Task: estimate the TPSS result for Zr3Si3N8 in #174.
Answer: computed direct band gap 2.202 eV

Task: estimate the AM05 result for antifluorite Na2Se.
Answer: computed direct band gap 2.291 eV

Task: estimate the GW (G₀W₀@PBE) result for h-BN in P63/mmc (started as P63/mmc).
Answer: computed direct band gap 5.110 eV
As measured, BN (hexagonal layered, P63/mmc) has a smallest direct gap of 6.36 eV (film, 300 K, photocurrent excitation spectroscopy).

Task: estimate the HSE06@PBE result for HgZnPI in Pmm2 (+2% biaxial strain in the (001) plane, other dimensions held).
Answer: computed direct band gap 1.996 eV